{"compound": "BiCaPd", "space_group": "Pnma, orthorhombic", "system": "(2 0 1) face", "method": "r²SCAN+rVV10", "γ_surf [J/m²]": 0.91}
{"compound": "Al3C3Lu", "space_group": "P6_3/mmc, hexagonal", "method": "r²SCANh", "formation energy from the elements [eV per atom]": -0.49}
{"compound": "GeS3Sc6", "space_group": "C2/m, monoclinic", "system": "(1 3 1) face", "method": "r2SCAN meta-GGA", "γ_surf [J/m²]": 0.81}
{"compound": "BaMg2O8P2", "space_group": "P-3, trigonal", "system": "(10-11) face", "method": "r2SCAN meta-GGA", "γ_surf [J/m²]": 0.50}
{"compound": "MgO4Zn3", "space_group": "Cm, monoclinic", "method": "HSE06 hybrid DFT", "V/N [A^3/atom]": 11.9}
{"compound": "IrLa5Sb2", "space_group": "Pnma, orthorhombic", "method": "r2SCAN meta-GGA", "B0 [GPa]": 54}
{"compound": "CeGeZn", "space_group": "P6_3/mmc, hexagonal", "system": "(10-14) face", "method": "RPBE", "ΔE_ads of undissociated CO2 at the RPBE level [eV]": -1.65}
{"compound": "CaNi6Ge4", "space_group": "P-6m2", "system": "(0001) surface, no spin", "method": "r2SCAN meta-GGA", "γ_surf [J/m²]": 1.52}
{"compound": "AuBe5-type Cu5Lu", "method": "r2SCAN meta-GGA", "√⟨v_F²⟩ [10⁵ m/s]": 3.94, "intraband plasma frequency for a-axis polarisation [eV]": 4.10, "intraband plasma frequency for b-axis polarisation [eV]": 4.10, "ωp,c [eV]": 4.10}
{"compound": "PtY2", "space_group": "Pnma, orthorhombic", "method": "r2SCAN meta-GGA", "B0 [GPa]": 74}
{"compound": "BiInO4", "space_group": "Cmmm, orthorhombic", "method": "mBJ", "computed difference between the lowest direct gap and the fundamental band gap in mBJ [eV]": 0.00}
{"compound": "Tb2Ir3Ga", "space_group": "R-3m", "method": "r2SCAN meta-GGA", "formation energy from the elements [eV per atom]": -0.93}
{"compound": "ScTe2", "space_group": "P-3m1, trigonal", "method": "r²SCAN+rVV10", "V/N [A^3/atom]": 30.3}
{"compound": "diniobium carbide", "space_group": "P-3m1, trigonal", "system": "(01-11) face", "method": "r2SCAN meta-GGA", "remark": "on (01−11), next to Nb", "activation barrier Ea for H2O(ads) dissociation calculated with the r2SCAN functional [eV]": 0.14, "E_ads(dissociated H2O, adjacent fragments, r2SCAN) [eV]": -2.64, "r2SCAN transition-state energy for H2O dissociation [eV]": -0.646}
{"compound": "Mg2NiSc", "space_group": "Cmcm, orthorhombic", "system": "(0 1 0) face", "method": "the study of a molecule's splitting in DFT (r²SCAN, on a path from the gas that only a learned potential relaxed)", "remark": "on (010)", "dissociative adsorption barrier of gas-phase H2 (r2SCAN) [eV]": 0}
{"compound": "Ba3CaNb2O9", "space_group": "P-3m1", "system": "(01-12) surface", "method": "r2SCAN meta-GGA", "remark": "may be polar", "γ_surf [J/m²]": 1.34}
{"compound": "α-strontium metasilicate", "space_group": "C2/c, monoclinic", "method": "HSE06 hybrid DFT", "total magnetic moment per atom [μB/atom]": 0.00}
{"compound": "CsCl-type CaPd", "space_group": "Pm-3m", "system": "(211) surface", "method": "r²SCAN+rVV10", "γ_surf [J/m²]": 0.96}
{"compound": "Al9Ir2Sr", "space_group": "I4_1/amd, tetragonal", "method": "r2SCAN meta-GGA", "total magnetic moment per atom [μB/atom]": 0.00}
{"compound": "CaCu3Ti4O12", "space_group": "Im-3", "method": "r²SCAN, at 300 K with vibrations", "r2SCAN volume at room temperature including vibrational effects [A^3/atom]": 10.22, "observed": "volume 10.01 Å³/atom (diffraction)"}
{"compound": "L12 PrSn3", "method": "DFT-LDA", "V/N [A^3/atom]": 25.6, "observed": "volume 26.37 Å³/atom (diffraction)"}
{"compound": "GeIr2Y2", "space_group": "Immm, orthorhombic", "system": "(0 0 1) face", "method": "r2SCAN meta-GGA", "work function [eV]": 2.38}
{"compound": "aluminum arsenite", "space_group": "R-3, rhombohedral", "method": "rev-vdW-DF2", "formation energy from the elements [eV per atom]": -2.25}
{"compound": "beta-sodium metavanadate", "method": "r²SCAN+rVV10", "V/N [A^3/atom]": 13.3, "observed": "volume 13.85 Å³/atom (diffraction)"}